Q: What does MS-PBEl give for Cu1 F6 Sc1 (R-3m) (remark: doubtful: it includes the strain energy of another functional's geometry)?
A: The energy of formation is -2.2 eV/atom.

Q: What does r2SCAN-L give for Ba1 Ca2 Cd1 (Cmcm) (remark: doubtful: it includes the strain energy of another functional's geometry)?
A: The energy of formation is -0.2 eV/atom.

In the lab, C2N2Se3 (Pnma) shows a volume of 21.32 Å³/atom (125 K, diffraction).
Q: What does LDA give for C2N2Se3 (Pnma)?
A: The volume is 19 Å³/atom.

Q: What does PBEsol give for Ru3Ga2B2 (Cmmm) (+3.6% uniaxial strain along [001], other dimensions held)?
A: The density of states within about 0.2 eV of the Fermi level is 0.544 states/eV per atom, the energy relative to the unstrained cell is 16.25 meV/atom and the uniaxial stress, positive in tension is 11.01 GPa.